DFT results

rhombohedral C₅Ti₈ (#166), biaxial ε_∥ = -0.5%, (112̄0) plane by r²SCAN+D3(BJ)-ATM -> volume 12.1 Å³ per atom
rhombohedral CdO₆Si₂Zn (#146) by PET-OMat-S (machine-learned potential) -> volume 10.7 Å³ per atom
Zn2SeTe (P3m1), -1% biaxial strain in the (10-10) plane by PET-OMAD-S (machine-learned potential) -> volume 24.9 Å³ per atom
InPO4 (Pnma), +2.4% uniaxial strain along [010] by PET-OMAD-S (machine-learned potential) -> volume 12.6 Å³ per atom; vs measured: unstrained InPO4 (Cmcm): volume = 11.75 Å³/atom (diffraction)